First-principles data

Pd5SiSn in R3m, #160, at 8 GPa / PBE / volume: 15.4 Å3/atom
Zn7MgO8 in Pm, #6, -0.5% uniaxial strain along [001] / PET-OMAD-S+D3(BJ) (machine-learned potential) / volume: 11.6 Å3/atom
CrWO6 in P4mm, #99 / PBE+U / volume: 14.1 Å3/atom
PbMgCl2Br2 in Cm, #8 / PET-OMat-S+D3(BJ) (machine-learned potential) / volume: 28.5 Å3/atom
Mo2S3Se in P3m1, #156 / GFN1-xTB (tight binding) (remark: doubtful: it relaxed to a cell whose proportions differ from the given one's by over 8%) / volume: 18.5 Å3/atom
Mg2Si in Fm-3m / vdW-DF2 / volume: 22.3 Å3/atom [measured: volume 21.34 Å³/atom (diffraction)]
Pb4SSeTe2 in Fmmm, #69 / LDA / volume: 28.9 Å3/atom
AlGaIn2Sb4 in Cm, #8, +4.5% biaxial strain in the (001) plane / PBE / volume: 35.0 Å3/atom
AlInC3N6 in R3c / PBEsol / volume: 12.3 Å3/atom
GaScCu2O4 in P-3m1, #164 / PBE / volume: 12.2 Å3/atom
Ta2Nb5P7 in C2/m / PBEsol / volume: 15.9 Å3/atom
InZn2Sc3O8 in Cm, #8, +1% biaxial strain in the (010) plane / PBE / volume: 13.0 Å3/atom
AlGa5As6 in P3m1, #156, -2.4% biaxial strain in the (0001) plane / PET-OMAD-S (machine-learned potential) / volume: 21.9 Å3/atom
Cd2SSe in R-3m, #166, +0.8% biaxial strain in the (0001) plane / PET-OMat-S (machine-learned potential) / volume: 22.5 Å3/atom
face-centered cubic palladium / LDA / volume: 14.2 Å3/atom [measured: volume 14.75 Å³/atom (diffraction)]
wurtzite zinc sulfide / PBEsol+D3(BJ) / volume: 18.7 Å3/atom [measured: volume 19.81 Å³/atom (diffraction)]